Simulation summary

According to r²SCAN, RbAg₂AuSe₂ [C2/m, no. 12] has a V/N of 30.7 Å3/atom. According to GGA-PBEsol, Rh₃Te₂ [R32, no. 155] has a lowest optical-branch frequency at the BZ center (negative for an imaginary mode) of 112.3 cm⁻¹. At the HSE level, orthorhombic CsPbBr3 [Pnma] shows a V/N of 39.5 Å3/atom. Experimentally, it has a volume of 39.66 Å³/atom (293 K, diffraction). At the vdW-DF2 level, Fr3RbCu4 [Pmmm] (-0.5% biaxial strain in the (001) plane) (remark: doubtful: the gap is so narrow that the bands may be crossed or inverted) shows a calculated Eg^dir of 0.151 eV. At the r2SCAN+rVV10 level, TiZrVS₆ [P3m1, no. 156] (with the lattice vectors of HfZrVS₆) shows a magnetic moment per atom of 0.11 Bohr magnetons per atom. At the LDA level, Li2Lu2Pd2SiGe [R3m] (remark: doubtful: it includes the strain energy of another functional's geometry) shows a formation energy per atom of -0.76 eV/atom. At the GGA-PBEsol level, Mo₃Co₃Ru₂ [Pmm2, no. 25] (remark: without LO-TO splitting) shows a top zone-centre optical mode of 317 cm⁻¹. According to HSE, Ca₃SiO [Pnma, no. 62] has a lattice parameter a of 6.654 angstrom, a cell length b of 9.419 angstrom, a cell parameter along the c axis of 6.674 angstrom, a D_calc of 2.609 g/cm^3, an avg. NN distance rNN of 2.513 angstrom and a shortest Si–neighbor distance in the first coordination shell of 3.103 angstrom. Experimentally, it has a = 6.666, b = 9.426, c = 6.676 Å (diffraction, on the paper's own axes). At the r²SCAN level, Fe₆Co [R3̄m, no. 166] (4.5 GPa) shows a mean density of states in a window of roughly ±0.2 eV centred on EF of 0.552 states/eV per atom, a spin polarization ratio near the Fermi energy of -54.32 %, a largest local spin magnetic moment μ_spin of 2.849 μ_B and an atomic orbital magnetic moment (most magnetic element) of 0.042 μ_B. According to HSE, PbB₂ZrO₆ [R3̄, no. 148] (12 GPa) has a lattice parameter a of 5.019 angstrom, a cell parameter along the c axis of 15.57 angstrom, a D_calc of 6.100 g/cm^3, an avg. NN distance rNN of 1.544 angstrom, a shortest Pb–neighbor distance in the first coordination shell of 2.508 angstrom and a longest Pb–X distance (X = first-shell neighbor) of 2.508 angstrom. At the PET-MAD-S 1.6 (machine-learned potential) level, Zr₄CN₃ [Cmmm, no. 65] shows a V/N of 12.4 Å3/atom. According to WC, Mg₂Au₃Ag₄ [C2/m, no. 12] (20 GPa) has a mean density of states in a window of roughly ±0.2 eV centred on EF of 0.224 states/eV per atom. At the mBEEF level, LuWF6 [Fm-3m] shows a formation energy per atom of -2.90 eV/atom. According to r²SCAN, ZnHg₃STe₃ [Pmm2, no. 25] has an optical reflectance for 589 nm light of 36.35 %, a RI at 589 nm of 3.488, a k (589 nm) of 1.333, a RI at 193 nm of 1.772 and a k (193 nm) of 2.052. According to r²SCAN, Cu₂AlInO₄ [R3̄m, no. 166] has a bulk modulus B0 of 158 GPa. According to HSE, Cs₂InI₅ [P4/mmm, no. 123] has a calculated E_gap of 1.72 eV.